| Compound | Space group | Case | Method | Calculated smallest direct gap [eV] | experimental value |
|---|---|---|---|---|---|
| ordered In$_{0.5}$Ga$_{0.5}$Se | P6$_{3}$mc | - | r2SCAN+D3(BJ) | 0.850 | - |
| Y$_{2}$SiGeO$_{7}$ | Cm | - | PBEsol | 4.453 | - |
| In3PAs2 | I-4m2 | - | HSE06 | 0.468 | In3PAs2 (alloy, F-43m): band gap 0.7 eV (0 K, transmission edge and photoluminescence) |
| intermetallic HfTi$_{2}$Ni$_{3}$Sn$_{3}$ | Imm2 | -0.8% [001] uniaxial strain | vdW-DF2 | 0.674 | - |
| ZnMgFeH6 | F-43m | - | mBJ | 3.149 | - |
| ordered Cd$_{0.5}$Zn$_{0.5}$Te | P-4m2 | - | r2SCAN | 1.339 | - |
| Sc2O2Se | I4/mmm | - | GW (G0W0 from PBE) | 3.437 | - |
| CdI2-type SnSe$_{2}$ | - | +1% (0001) biaxial strain | r2SCAN | 0.967 | unstrained SnSe2 (CdI2 type (C6), P-3m1): smallest direct gap 1.62 eV (direct transition, optical absorption) |